Simulation summary

SnGeSiN4 in P21/m, -3% biaxial strain in the (001) plane, other dimensions held by MACE-MPA-0+D3(BJ) (machine-learned potential) → strain-induced change in total energy 28.51 meV/atom, half-trace of the in-plane stress tensor (compression negative) -12.30 GPa
Al2PAs in R-3m by SevenNet-l3i5 (machine-learned potential) → atomic volume 17.3 A^3/atom
CNTiV in P4/mmm, No. 123 by PBEsol → electronic DOS in a window of about ±0.2 eV centered on the Fermi energy 0.528 states/eV per atom, ⟨vF⟩ 4.922 10⁵ m/s
CGePb₂ in P4̄m2, No. 115 by SevenNet-l3i5 (machine-learned potential) → atomic volume 26.0 A^3/atom
C₂SiSn in P3m1, No. 156 by PBEsol → static k value 12.0
SrMgS2 in P4/mmm by WC (remark: doubtful: it includes the strain energy of another functional's geometry) → E_f -1.69 eV per atom
carborundum in R3̄m, No. 166 by PET-OMat-S (machine-learned potential) → bulk modulus 172 GPa; vs measured: SiC (cubic, F-43m): bulk modulus 210 GPa (polycrystal, 293 K)
L12 Al₃Lu in Pm3̄m, No. 221 by PET-OMAD-S (machine-learned potential) (remark: without LO-TO splitting) → top zone-centre optical mode 256 cm⁻¹
Ba2SrTi3O9 in Cmmm, at 4 GPa by PBE (remark: doubtful) → hole conductivity effective mass (directional harmonic mean) 1.175 m_e
Fe3CoPdCu in Amm2 by r2SCAN → magnetization M 1.77 Bohr magnetons per atom
AlGaO₆Sc₂ in R3, No. 146 by MACE-MPA-0 (machine-learned potential) → bulk modulus 175 GPa
tantalum monoarsenide in I4₁md, No. 109, -2.25% biaxial strain in the (001) plane by PBE (remark: without LO-TO splitting) → top zone-centre optical mode 262 cm⁻¹; vs measured: TaAs (I41md): highest zone-centre phonon 261 cm⁻¹ (at room temperature, by polarised Raman scattering, on a single crystal)
NbC in P63mc by PBEsol → atomic volume 12.4 A^3/atom; vs measured: NbC (Fm-3m): volume 11.16 Å³/atom (diffraction)
Mo₃NbSe₈ in Pmm2, No. 25, -3% uniaxial strain along [001] by GFN1-xTB (tight binding) (remark: doubtful: it relaxed to a cell whose proportions differ from the given one's by over 8%) → atomic volume 18.8 A^3/atom
lead monoselenide in Cmcm, No. 63 by GW (G0W0@PBE) → calculated band gap 1.15 eV; vs measured: PbSe (NaCl type, Fm-3m): band gap 0.26 eV (at L)
CdZn2S3 in P3m1 by SevenNet-l3i5 (machine-learned potential) → bulk modulus 63 GPa
Br₃CsCu₂ in Cmcm, No. 63, -1% uniaxial strain along [010] by PBEsol → hole conductivity effective mass (directional harmonic mean) 1.562 m_e, strain-induced change in total energy 0.115 meV/atom, applied uniaxial stress (σ > 0 for tension) -0.105 GPa
Co₃Fe₂Ni₂Pt in Pmmm, No. 47 by PBEsol → electronic DOS in a window of about ±0.2 eV centered on the Fermi energy 0.762 states/eV per atom, spin polarisation in the vicinity of the Fermi level -53.75 %, largest local spin magnetic moment μ_spin 2.739 μ_B
Fe₃RuSi₄ in R3, No. 146 by PET-OMat-S (machine-learned potential) → E_f -0.52 eV per atom
calcium pyrovanadate in P1̄, No. 2 by PBE+U → E_f -2.92 eV per atom; vs measured: formation enthalpy -3083 kJ/mol (298 K, Kubaschewski's thermochemical tables)
CrGe₂S₃ in Immm, No. 71, +2.4% uniaxial strain along [001] by SevenNet-l3i5 (machine-learned potential) (remark: doubtful: it relaxed to a cell whose proportions differ from the given one's by over 8%) → atomic volume 18.6 A^3/atom
Co2PtNiSi4 in Pm by GFN1-xTB (tight binding) (remark: doubtful: it relaxed to a cell whose proportions differ from the given one's by over 8%) → isotropic shear modulus μ (Hill approximation) 52.65 GPa, polycrystalline Young's modulus (Hill) 140.2 GPa
SiWO5 in Pm by GW (G0W0@PBE) → calculated band gap 4.33 eV
PtAg4 in Immm by SevenNet-l3i5 (machine-learned potential) → isotropic shear modulus μ (Hill approximation) 31.69 GPa, polycrystalline Young's modulus (Hill) 87.20 GPa
C₃HfTa₂ in P2/m, No. 10 by PBEsol → E_f -0.82 eV per atom
β-CdH₂O₂ by MACE-MPA-0+D3(BJ) (machine-learned potential) → atomic volume 10.1 A^3/atom; vs measured: CdH2O2 (Cm): volume 9.85 Å³/atom (diffraction)
Ge₂HfTi in Pmma, No. 51, +2% biaxial strain in the (001) plane by PET-OMAD-S (machine-learned potential) → strain-induced change in total energy 9.142 meV/atom, half-trace of the in-plane stress tensor (compression negative) 4.183 GPa
fluorite-type lanthanum dihydride in Fm3̄m, No. 225, +1.5% uniaxial strain along [001] by r2SCAN → calculated band gap 0.00 eV; vs measured: unstrained LaH2 (Fm-3m): band gap 0 eV (metallic, no gap)
Al₃AsP₂ in Imm2, No. 44 by PBE+D4 → calculated band gap 1.51 eV
2H-elemental silicon, +3% biaxial strain in the (0001) plane by SCC-DFTB (tight binding) → atomic volume 21.3 A^3/atom; vs measured: unstrained Si (Fd-3m): volume 20.02 Å³/atom (298 K, diffraction)
As₃Ga₄P in Amm2, No. 38, +3% biaxial strain in the (001) plane by r2SCAN (remark: without LO-TO splitting) → top zone-centre optical mode 328 cm⁻¹
HfN₂Zr in P4/mmm, No. 123 by PBE → atomic volume 11.9 A^3/atom